DFT-HSE06 gives Pd4Zr3As4 (I-42m) a formation energy of -0.93 eV/atom. DFT-r2SCAN gives stannite HgCu2SiTe4 (I-42m) a bulk elastic modulus of 50 GPa. DFT-HSE06 predicts that GaSc4N5 (R-3m) has a calculated minimum direct band gap of 2.467 eV, a harmonic mean of the directional hole effective masses of 0.639 m_0, an isotropic shear modulus μ (Hill approximation) of 139.6 GPa, an E_Hill of 346.0 GPa, a single-crystal elastic constant C11 of 444.0 GPa and a single-crystal elastic constant C12 of 128.3 GPa. DD-PBE0 predicts that selenium (Se) (C2/m) has a calculated energy band gap of 1.10 eV. When Se (hexagonal tellurium structure) is measured, the band gap is 1.8 eV (298 K). PET-OMAD-S (machine-learned potential) gives titanium monosilicide (TiSi) (P4/mmm) (same cell size and shape as TiAl) a lowest zone-centre optic mode frequency (negative when imaginary) of 176.8 cm-1. PBEsol0 predicts that CdHg6Te7 (R3m) has a calculated energy band gap of 0.52 eV. DFT-PBEsol predicts that Ga4NP2As (Pm) has a lowest zone-centre optic mode frequency (negative when imaginary) of 62.83 cm-1. DFT-r2SCAN gives TlRb2PO4 (I-42m) a CBM effective mass of 1.88 m_0. DFT-PBEsol predicts that lutetium monotelluride (LuTe) (P4/nmm) has a mean atomic volume of 26.0 A^3/atom. Measurements on LuTe (Fm-3m) find a volume of 26.48 Å³/atom (diffraction). DD-RSH-CAM gives BiScBa2O6 (R-3) a calculated energy band gap of 4.68 eV. MACE-MPA-0 (machine-learned potential) predicts that tantalum diboride (TaB2) (I41/amd) has a lowest zone-centre optic mode frequency (negative when imaginary) of 155.9 cm-1. SevenNet-l3i5 (machine-learned potential) predicts that AuAgTe2 (P3m1) has a formation energy of 0.07 eV/atom. DFT (LDA) gives Sc2SnSb (R-3m) a formation energy of -0.75 eV/atom. DFT-HSE06 predicts that Hf2NbTa3C6 (P3m1) (same cell size and shape as Ta3NbTi2C6) has a calculated energy band gap of 0.00 eV. DFT-r2SCAN gives Cu3ZrS4 (P-43m) a crystal density of 3.993 g/cm3, an average nearest-neighbor distance ⟨dNN⟩ of 2.397 angstrom, a cell length a of 5.546 angstrom and a ⟨d⟩ from the Zr site to its 4 NNs of 2.396 angstrom. DFT (LDA) gives HgLaPO (P4/nmm) (remark: doubtful: the gap is so narrow that the bands may be inverted) a CBM effective mass of 0.23 m_0.